crystal  space group  system  functional  result  expt.
CuAu-ordered GaAs0.5Sb0.5  -  -  GGA-PBE  V/N 27.0 A^3/atom  -
NbSSe  -  freestanding sheet  GFN1-xTB (tight binding)  density of states N(E) averaged over approximately EF ± 0.2 eV 1.536 states/eV per atom  -
MgGeO3 (magnesium metagermanate)  P4mm  at 0.5 GPa  PBE+D3(BJ)  calculated lowest direct bandgap 2.451 eV  MgGeO3 (Pbca) at ambient pressure: optical gap 5.68 eV (polycrystal, 295 K, diffuse reflectance)
AgBi2S3Br  P21/m  uniaxial strain ε = -2.4% along [100]  GGA-PBEsol  directionally averaged hole effective mass (harmonic mean) 0.479 m_0; strain energy 2.027 meV per atom; uniaxial stress σ (positive in tension) -1.111 GPa  -
ordered W0.5Mo0.5Te2  P-6m2  (0001) biaxial strain, ε = +3%  rev-vdW-DF2  a-axis lattice constant 3.641 Å; c 13.88 Å; D_calc 8.234 g cm⁻³; mean nearest-neighbor separation 2.755 Å; shortest W–neighbor distance in the first coordination shell 2.756 Å; longest W–X distance (X = first-shell neighbor) 2.756 Å  -
CdMg3S2Se2  P3m1  -  PET-OMAD-S (machine-learned potential)  c44 12.45 GPa  -
antiperovskite Co3SnC  Pm-3m  +2.4% biaxial strain in the (001) plane, other dimensions held  GGA-PBEsol  calculated band gap 0.00 eV  -
CdSiNSb  P3m1  -0.75% uniaxial strain along [1-100]  MACE-MPA-0 (machine-learned potential)  lowest optical phonon frequency at Γ (imaginary shown as negative) 66.15 1/cm  -